Computed values

According to r²SCAN+rVV10 with HSE06 band edges, the FeB(210)/NaCl(100) interface (remark: this method failed a lab check: a barrier's change between two metals on one substrate) has an electron barrier of 2.96 eV and a hole barrier of 3.73 eV.
At the r²SCAN+rVV10 with HSE06 band edges level, the RbTmS2(0001)/Ta3N5(001) interface (remark: 4f levels left out) shows a valence offset (film less substrate) of 1.90 eV and a conduction offset (film less substrate) of 2.85 eV.
At the r²SCAN+rVV10 with HSE06 band edges level, R-3m BaTiF6(10-10) on P21/c TaON(100) shows a valence offset (film less substrate) of -3.84 eV and a conduction offset (film less substrate) of -0.275 eV.
According to r²SCAN+rVV10, YZn(100) on Cu(100), lattice match 3 has a work of separation of 3.46 J/m², a shortest distance across of 2.42 Å and a contact potential of -0.284 eV.
At the r²SCAN+rVV10 level, Nb(100) on ferroelectric orthorhombic HfO2(100) (remark: this method failed a lab check: work of separation) shows a work of separation of 2.28 J/m².
At the r²SCAN+rVV10 level, MoSi2N4 on Sb2Te2Se shows a binding energy of 16.2 meV/Å², a spacing of 3.52 Å and an interface dipole of -0.143 eV.
According to r²SCAN+rVV10, CuS2(100) on Cu(100) has a work of separation of 1.72 J/m², a shortest distance across of 2.24 Å and a contact potential of 0.620 eV.
At the r²SCAN+rVV10 level, cubic C(110) on CaIn2P2(0001) shows a shortest distance across of 2.28 Å.
At the r²SCAN+rVV10 level, the ZrTe2/monolayer α-In2Se3 (tetrahedral In down) contact shows a unrelaxed work of separation of 0.274 J/m², a spacing of 3.25 Å, a work function of the contact of 5.04 eV and a change of vacuum level on adding the sheet of 1.33 eV.
At the r²SCAN+rVV10 level, Ti5Al2C3(0001) on Ti(0001) shows a work of separation of 4.73 J/m², a shortest distance across of 2.98 Å and a contact potential of 0.163 eV.
At the r²SCAN level, the Co impurity in Al at T = 750 K shows a free energy of segregation to grain boundaries of -0.695 eV, a segregation energy at the deepest site of -1.09 eV and a volume added per dissolved atom of -11.0 Å³.
According to r²SCAN, EuTiO3 [Pm-3m] has a bulk modulus of 196 GPa. Experiment gives EuTiO3 (Pm-3m) a bulk modulus of 180.9 GPa (cubic perovskite, powder, 300 K, high-pressure x-ray diffraction).
At the r²SCAN+rVV10 level, I-42d CuGaS2(110) on P-1 In4Sn3O12(100), fit 2 shows a work of separation of 0.940 J/m², a shortest distance across of 1.87 Å and an interface dipole of 0.459 eV.
According to r²SCAN+rVV10 with HSE06 band edges, the cubic C(100)/AlF3(01-12) interface has a valence offset (film less substrate) of 6.58 eV and a conduction offset (film less substrate) of 1.14 eV.
At the r²SCAN+rVV10 level, SrSe(100) on InGaAs2(100) [zincblende (110)] shows a work of separation of 0.390 J/m², a shortest distance across of 2.80 Å and an interface dipole of -1.11 eV.
At the r²SCAN+rVV10 with HSE06 band edges level, the CsH(100)/Si(100) interface, lattice match 2 shows a valence offset (film less substrate) of 0.212 eV and a conduction offset (film less substrate) of 2.32 eV.
According to r²SCAN with HSE06 band edges, In2AsP(110) covered by Tl (remark: this method failed a lab check: a barrier's change between two contacts on one III–V crystal; this method failed a lab check: a barrier's change between two nitrides or other such compounds on Si or Ge) has an electron barrier of 0.0507 eV and a hole barrier of 0.700 eV.
According to r²SCAN+rVV10, NiS(02-21) on orthorhombic CaSnO3(010) has a shortest distance across of 1.92 Å and an interface dipole of 0.538 eV.
At the r²SCAN+rVV10 level, NaCl(110) on AlSb(110), lattice match 2 shows a work of separation of 0.271 J/m², a shortest distance across of 2.33 Å and an interface dipole of -1.67 eV.
At the r²SCAN+rVV10 with HSE06 band edges level, the CaF2(110)/PbSb2O6(11-20) interface shows a valence offset (film less substrate) of -2.97 eV and a conduction offset (film less substrate) of 3.31 eV.
According to r²SCAN+rVV10 with HSE06 band edges, Immm LiC(011) on Cm B4C(010), fit 2 has a valence offset (film less substrate) of -2.68 eV and a conduction offset (film less substrate) of -1.82 eV.
According to r²SCAN with HSE06 band edges, the amorphous Al2O3–AlSi3 interface (remark: a learned potential made the glass; doubtful) has a hole barrier of 4.56 eV.
At the r²SCAN+rVV10 level, TiS3(001) on AlInAs2(100) [zincblende (110)] shows a work of separation of 0.293 J/m², a shortest distance across of 3.46 Å and an interface dipole of -0.0147 eV.
According to r²SCAN+rVV10 with HSE06 band edges, the LaYO3(100)/InP(110) interface has a valence offset (film less substrate) of -1.83 eV and a conduction offset (film less substrate) of 3.15 eV.